Computed values

## CsRbPtH4 (space group #119), -1% uniaxial strain along [100]
HSE results
average volume per atom: 23.1 Å³/atom

## W2Ir3Ru3 (space group #164)
MS1 results
average volume per atom: 14.0 Å³/atom

## ordered Cd0.6Hg0.4Se0.4Te0.6 (space group #8), +0.8% biaxial strain in the (001) plane
Stillinger-Weber (force field) results
average volume per atom: 31.7 Å³/atom

## NaAu3HfTe4 (space group #215)
rMS-RPBEl results
average volume per atom: 31.1 Å³/atom

## CH7N7O4 (space group #7)
r2SCAN+D3(BJ) results
average volume per atom: 8.9 Å³/atom
experiment: volume 9.59 Å³/atom (293 K, diffraction)

## NaCa3Ta4N8 (space group #166), -0.75% uniaxial strain along [11-20]
GGA-PBEsol results
average volume per atom: 11.7 Å³/atom

## YCo2In (space group #194)
MACE-MPA-0 (machine-learned potential) results
average volume per atom: 17.9 Å³/atom

## Zr2MoTe6 (space group #12)
rev-vdW-DF2 results
average volume per atom: 27.7 Å³/atom

## FePdNi (space group #12)
GGA-PBEsol results
average volume per atom: 12.2 Å³/atom

## Zr4RuAlC2 (space group #187)
PET-MAD-S 1.6 (machine-learned potential) results
average volume per atom: 16.5 Å³/atom

## Na3BrI2 (space group #1), Cm order with 56% unlike pairs
GGA-PBEsol results
average volume per atom: 40.5 Å³/atom

## Co4Pt5Ni (space group #123), at 1.5 GPa
PET-OMat-S (machine-learned potential) results
average volume per atom: 13.3 Å³/atom

## ordered Hf0.5Zr0.5OSe (space group #25), at 2 GPa
rSCAN results
average volume per atom: 19.5 Å³/atom

## PdO2F2 (space group #2), +2.4% biaxial strain in the (100) plane
r2SCAN+D3(BJ) results
average volume per atom: 12.6 Å³/atom

## TaAl6 (space group C2/m)
EAM (force field) results
average volume per atom: 16.7 Å³/atom

## In3As2Sb (space group P-3m1), -2.4% uniaxial strain along [0001]
MS-B86bl results
average volume per atom: 24.6 Å³/atom

## Au2SnBi (space group #156)
GGA-PBEsol results
average volume per atom: 23.9 Å³/atom

## Nb15In (space group #221)
r²SCAN results
average volume per atom: 18.2 Å³/atom

## CuCo2CrO4 (space group #12), +0.8% biaxial strain in the (001) plane
GGA-PBEsol results
average volume per atom: 10.0 Å³/atom

## Hf2Ag2ZnF14 (space group #12), at 7.5 GPa
MACE-MPA-0 (machine-learned potential) results
average volume per atom: 13.0 Å³/atom

## InSnSb (space group R3m)
GGA-PBEsol results
average volume per atom: 28.7 Å³/atom

## LiH3NI (space group #4)
r2SCAN+D3(BJ) results
average volume per atom: 15.6 Å³/atom

## CrB2 (space group #65), spins up-up-down-down
GGA-PBEsol results
average volume per atom: 7.5 Å³/atom
experiment: CrB2 (P6/mmm): volume 7.82 Å³/atom (diffraction)

## ScIr2Ga (space group #225)
mBEEF results
average volume per atom: 14.7 Å³/atom